Simulation summary

We ran DFT (r2SCAN) on La$_3$NS$_3$ in Pnma and found that its ΔH$_f$ is -2.3 eV atom⁻¹.
When Ca3MgO4 in Cmmm is calculated with r2SCAN0, the ΔH$_f$ is -3.1 eV atom⁻¹.
We ran DFT (r2SCAN) on Sm$_2$Mn$_2$Fe$_{15}$ in R$\bar{3}$m and found that its ΔH$_f$ is 0.1 eV atom⁻¹.
When arsenopyrite-type FeAsTe is calculated with r2SCAN+rVV10, the ΔH$_f$ is -0.2 eV atom⁻¹.
We ran hybrid DFT (HSE06) on NaBe$_4$P$_3$ in R$\bar{3}$m and found that its ΔH$_f$ is -0.4 eV atom⁻¹.
When ScAu$_2$ in I4/mmm is calculated with DFT (r2SCAN), the ΔH$_f$ is -0.9 eV atom⁻¹. When ScAu2 (I4/mmm) is measured, the formation enthalpy is -250.2 kJ/mol (high-temperature direct synthesis calorimetry).
We ran r2SCAN+D4 on SiSeS in P2$_1$/c and found that its ΔH$_f$ is -0.6 eV atom⁻¹.
When Sc$_5$P$_4$S in I4/m is calculated with DFT (r2SCAN), the ΔH$_f$ is -1.8 eV atom⁻¹.
When Sc2BiSe in P63/mmc is calculated with vdW-DF-cx, the ΔH$_f$ is -1.2 eV atom⁻¹.
When BaCo2(AsO4)2 in P-3 is calculated with r2SCAN+U, the ΔH$_f$ is -1.8 eV atom⁻¹.
We ran r2SCAN+D4 on HfZrSeS$_5$ in Pm and found that its ΔH$_f$ is -1.4 eV atom⁻¹.
When SrIrAs2 in Cmcm is calculated with DFT (r2SCAN), the ΔH$_f$ is -0.8 eV atom⁻¹.